Simulation summary

[DFT (PBE)] NbRuN2Br2 (P-6m2, no. 187): DOS near E_F (about ±0.2 eV) = 0.567 states/eV per atom, spin polarisation in the vicinity of the Fermi level = -45.42 %, largest atomic spin magnetic moment = 2.635 μ_B
[r²SCAN+D3(BJ)] KIn2CSb (P4mm, no. 99), (001) plane strained biaxially by +3%: DOS near E_F (about ±0.2 eV) = 0.328 states/eV per atom
[PET-OMAD-S (machine-learned potential)] WPBi (Pmn21, no. 31): heat of formation = 0.27 eV atom⁻¹
[PBE0] manganese sulfide (R-3m, no. 166), keeping the MnSe lattice: computed electronic band gap = 4.03 eV
[DFT (PBE)] V2Cd10Al3 (Pnnm, no. 58): atomic volume = 20.6 A^3/atom
[revTPSS] MnFe2 (P-3m1, no. 164): DOS near E_F (about ±0.2 eV) = 1.067 states/eV per atom, average v_F = 3.092 10⁵ m/s, spin polarisation in the vicinity of the Fermi level = 51.47 %, largest atomic spin magnetic moment = 2.078 μ_B
[PET-MAD-S 1.6 (machine-learned potential)] marcasite FeS2 (Pnnm), -1% biaxial strain in the (001) plane: atomic volume = 13.3 A^3/atom; vs measured: unstrained FeS2 (Pnnm): volume = 13.61 Å³/atom (diffraction)
[MACE-MPA-0 (machine-learned potential)] SnGe3Te4 (C2/m): heat of formation = -0.15 eV atom⁻¹
[MACE-MPA-0 (machine-learned potential)] ordered NiSi0.25Ge0.75 (Pm, no. 6), (100) plane strained biaxially by -0.8%: total energy per atom referenced to zero strain = 0.819 meV/atom, average in-plane stress (tensile positive) = -1.241 GPa
[PBE+D3] PbGeC2 (P-4m2), -2% uniaxial strain along [110] (remark: without LO-TO splitting): maximum zone-center phonon frequency (no LO-TO splitting) = 626 cm⁻¹
[r²SCAN+D3(BJ)] H2SeO3 (P1, no. 1), at a pressure of 2 GPa: lattice constant a = 4.220 Å, unit cell dimension b = 5.047 Å, lattice constant c = 5.700 Å, ρ_calc = 3.644 g/cm³, average nearest-neighbor distance = 1.209 Å, shortest O–neighbor distance in the first coordination shell = 0.994 Å; vs measured: H2SeO3 (P212121) at ambient pressure: density = 3004 kg/m³, or 3.004 g/cm³ (288 K)
[HSE06 hybrid DFT] YGaN2 (I41/amd, no. 141): computed electronic band gap = 2.69 eV
[SCAN] LiAg (P3m1, no. 156): DOS near E_F (about ±0.2 eV) = 0.325 states/eV per atom, average v_F = 10.12 10⁵ m/s
[DFT (PBE)] Fe3Mn2Si3 (Ibam, no. 72): heat of formation = -0.36 eV atom⁻¹
[DFT (PBEsol)] ordered GaP0.6As0.4 (R3m, no. 160): heat of formation = -0.36 eV atom⁻¹
[r2SCAN meta-GGA] AlGaZnO4 (R3m, no. 160): computed electronic band gap = 2.49 eV